Calculated properties

ZrVC₂ (space group No. 166) by GGA-PBE → V/N 10.9 Å³ per atom
Hf3TiO8 (space group Pmmm) by DFT-LDA → V/N 11.5 Å³ per atom
simple cubic elemental antimony, at 0.5 gigapascals by PET-MAD-S 1.6 (machine-learned potential) → V/N 29.0 Å³ per atom [experiment: Sb (Pm-3m) at ambient pressure: volume 31.55 Å³/atom (diffraction)]
β-trisilicon tetranitride, P63 before optimization by SevenNet-0 (machine-learned potential) → V/N 10.6 Å³ per atom [experiment: volume 10.39 Å³/atom (150 K, diffraction)]